1. W2Mo3S4Se6 (Cm, #8), atomically thin sheet, 2L: rev-vdW-DF2 (remark: doubtful) ionisation energy 5.26 eV
2. InGa2AlSe6 (C2/c), (110) surface, 8.4 Å film: HSE06 ionisation energy 6.38 eV
3. BaCaCdAsBi (Cmc21), (100) surface, 6.8 Å film: r2SCAN ionisation energy 3.87 eV
4. In4P3As (P3m1), (11-20) surface, 4.2 Å film: SOGGA ionisation energy 5.47 eV
5. SrPtH4 (Immm), (001) surface, 7.0 Å film: WC ionisation energy 6.08 eV
6. (001)-oriented Rb2ZrCl2I4 surface (C2/m, #12), 12.8 Å slab: r2SCAN ionisation energy 5.91 eV
7. HfSeTe (Pm), sheet, 2 layers: HSE06+D3(BJ) ionisation energy 5.12 eV
8. AgBS2, (001)-oriented film, around 9 Å in thickness, indices relative to the ordered structure's axes, outermost S exchanged for O: PBEsol ionisation energy 6.20 eV
9. (110)-oriented PbSnO3 surface (C2/m, #12), 12.7 Å slab: PBEsol ionisation energy 5.43 eV
10. (11-20)-oriented MgBiO3 surface (R-3, #148), 5.6 Å slab: r²SCAN+D3(BJ)-ATM ionisation energy 6.63 eV
11. (100)-oriented YBO2Se surface (Cmc21, #36), 11.2 Å slab: HSE06 ionisation energy 5.68 eV
12. (001)-oriented CaCuO2 surface (Cmcm, #63), 3.8 Å slab: HSE06 ionisation energy 5.09 eV
13. CoAsO4 (Imma), (110) surface, 8.0 Å film: LDA ionisation energy 6.32 eV
14. PdN2O6 (P21/c, #14), atomically thin sheet, number of layers: 1: HISS ionisation energy 9.17 eV
15. Ga4P3Sb (I-42m), (100) surface, 11.2 Å film: optPBE-vdW ionisation energy 4.88 eV
16. (11-20)-oriented Ga5N2PAs2 surface (R3m, #160), 5.5 Å slab: r2SCAN (remark: doubtful: the cell's symmetry or starting geometry may have kept it from a lower structure) ionisation energy 5.29 eV
17. (101)-oriented tetragonal rutile SnO2 surface, 13.3 Å slab: HSE06 ionisation energy 8.28 eV; vs observed: SnO2 (rutile, P42/mnm): ionisation energy = 8.5 eV
18. AsP (P3m1, #156), atomically thin sheet, 2L: HISS (remark: doubtful: this k-mesh is coarse for a metal) ionisation energy 6.45 eV
19. (11-20)-oriented In4NP3 surface (P3m1, #156), 6.0 Å slab: HSE06 ionisation energy 5.76 eV
20. (110)-oriented Sr3PbTe4 surface (P4/mmm, #123), 13.1 Å slab: LDA ionisation energy 4.80 eV
21. HfMo2O8, atomically thin sheet: SCAN ionisation energy 9.22 eV
22. (11-20)-oriented hexagonal Gd2O2S surface, 5.7 Å slab: HSE03 ionisation energy 4.50 eV
23. (001)-oriented Mg2SiO4 surface (Fddd, #70), 13.5 Å slab: PBEsol ionisation energy 6.86 eV
24. (11-20)-oriented In3GaP2Sb2 surface (R3m, #160), 8.6 Å slab: r²SCAN+D3(BJ)-ATM ionisation energy 5.09 eV
25. (100)-oriented Cs3TaO4 surface (I-42m, #121), 15.3 Å slab: r2SCAN ionisation energy 4.76 eV
26. CaBiS2Cl (C2/m), (100) surface, 6.6 Å film: PBEsol ionisation energy 5.25 eV
27. (11-20)-oriented SrHOBr surface (P63mc, #186), 6.2 Å slab: MS-PBEl ionisation energy 5.88 eV
28. Al3As2Sb (P63mc), (10-10) surface, 10.7 Å film: LDA ionisation energy 4.89 eV
29. MgPb2S3 (Immm), (010) surface, 11.5 Å film: MS1 ionisation energy 4.33 eV
30. (010)-oriented Fr2Zn2Te3 surface (C2/m, #12), 11.2 Å slab: r²SCAN+D3(BJ) (remark: doubtful: the cell's symmetry or starting geometry may have kept it from a lower structure) ionisation energy 4.13 eV
31. Hf3Zr2S4Se6 (Cm, #8), atomically thin sheet, 2L: LDA ionisation energy 5.93 eV
32. Pb2O3, (001)-oriented film, ca. 9 Å thick, outermost lead exchanged for tin: r2SCAN ionisation energy 5.58 eV